Calculated properties

sodium manganese oxide (Na2MnO3) [C2/m]; r²SCAN+U; shear modulus of elasticity 77 GPa; Young's modulus 189 GPa
intermetallic Co2GaSn [Fm-3m]; r2SCAN meta-GGA; largest atomic magnetic moment 0.89 μB; volume magnetization μ_0M 0.33 T; magnitude of the spin polarisation of the Fermi-level density of states 19 %; energy of the lowest non-ferromagnetic order relative to the ferromagnetic state 57 meV per magnetic atom
ScCo2Si2 [I4/mmm]; a learned potential, quasi-harmonic to first order, on a structure that the potential relaxed and DFT didn't; mean linear thermal expansivity at 300 K calculated with a machine-learned force field (MLFF) 8.1 10⁻⁶/K; average linear CTE (300–1000 K, MLIP) 9.1 10⁻⁶/K; mean Grüneisen constant at 300 K using a machine-learned force field 1.48; constant-volume temperature derivative of pressure at 300 K from a machine-learned force field 3.85 MPa/K; MLIP-predicted coefficient of thermal expansion α_a at 300 K 9.0 10⁻⁶/K; b-axis CTE at 300 K (ML potential) 9.0 10⁻⁶/K
hexagonal CsMgCl3; r²SCAN+U; shear modulus of elasticity 8 GPa; Young's modulus 21 GPa
La2MgSnO6 [P21/c]; G0W0 with the Bethe-Salpeter equation (from r²SCAN); lowest direct excitonic transition energy from G₀W₀ and the Bethe–Salpeter equation 6.28 eV; computed exciton binding energy included in the optical gap 0.56 eV
pyrochlore Ca2Ru2O7(110); r2SCAN meta-GGA; ionization potential (IP) 5.1 eV
barium aluminum telluride (BaAl2Te4) [P4/nbm]; r²SCAN+rVV10; cell volume per atom 35 A^3/atom [measured: volume 34.77 Å³/atom (diffraction)]
wurtzite CuI [P63mc]; HSE06 hybrid DFT; computed band gap E_g 2.7 eV [measured: CuI (zincblende, F-43m): band gap 3.1 eV]
strontium copper oxide (Sr2CuO3) [Immm]; r²SCAN+U; computed direct band gap 1.84 eV [measured: band gap 1.5 eV (single-chain cuprate)]
intermetallic Mn3Rh [Cmcm]; r2SCAN meta-GGA; B_0 120 GPa
intermetallic TbAgGa2(211) [Pnma]; r2SCAN meta-GGA; E_vac − E_F 4.0 eV
AgRh(SO4)2 [C2/m]; r²SCAN+rVV10; B_0 66 GPa
HfSe2S [P2_1/m]; r2SCAN meta-GGA; ρ 6.60 g cm⁻³; energy above the lowest-energy combination of other phases 6 meV/atom; cohesive energy 4.85 eV/atom
C4H2ON3ClF6 [P2_1/c]; r²SCAN+D4; B_0 5 GPa
manganese zirconium oxide (MnZrO3) [R-3]; the RPA on the spins' coupling (on r²SCAN+U's orbitals); RPA energy gain of ferromagnetic over antiparallel alignment -10 meV per magnetic atom
cubic CuTi2S4; r2SCAN meta-GGA; shear modulus of elasticity 41 GPa; Young's modulus 108 GPa
LiCuO [I4/mmm]; r²SCANh; computed direct band gap 2.78 eV; ρ 4.27 g cm⁻³; energy above the lowest-energy combination of other phases -3 meV/atom
NaGaP [C2/m]; r2SCAN meta-GGA; shear modulus of elasticity 22 GPa; Young's modulus 56 GPa
PbPr2Si2S8 [Cc]; derived from G0W0@HSE06 (remark: 4f levels left out); G0W0 correction to the HSE06 band gap 0.72 eV
Eu3SnO [Pm-3m]; r2SCAN meta-GGA; shear modulus of elasticity 40.7 GPa; Young's modulus 98 GPa
intermetallic FeGa4Al [I4/mcm]; r2SCAN meta-GGA; formation energy 0.0 eV/atom
CaLa3MgAlO8 [Amm2]; HSE06 hybrid DFT; computed band gap E_g 4.3 eV
Heusler Co2MnSn(331); DFT (PBEsol); E_vac − E_F 4.3 eV
Al2Se3 [Cc]; AFQMC on the volume (against r²SCAN); volume correction ΔV/V from AFQMC -2.6 %
vanadium oxide (V8O) [I4/mmm]; r2SCAN meta-GGA; cell volume per atom 12 A^3/atom
actinium phosphide (AcP) [P6_3/mmc]; derived from the RPA on a second structure type (on r²SCAN's orbitals); magnitude of the RPA total-energy difference relative to the rocksalt (B1) phase 250 meV/atom
aluminum oxide (Al2O3) [Cmc2_1]; HSE06 hybrid DFT; computed direct band gap 6.06 eV [measured: Al2O3 (α (corundum), R-3c): band gap 9.0 eV (approximate value)]
TiSiO4 [F-43m]; r2SCAN meta-GGA; formation energy -3.1 eV/atom
samarium manganese oxide (SmMn7O12) [Im-3], (110) facet; r2SCAN meta-GGA; γ_surf 1.2 J m⁻²
intermetallic Li2Nd3In4(112) [C2/m]; r2SCAN meta-GGA; γ_surf 0.9 J m⁻²
Ba3Si2As4 [C2/c]; r2SCAN meta-GGA; magnetization M 0.0 μB/atom
silver bismuth niobium oxide (AgBi5Nb4O18) [Cm], (150) facet; r²SCAN+rVV10; γ_surf 1.1 J m⁻²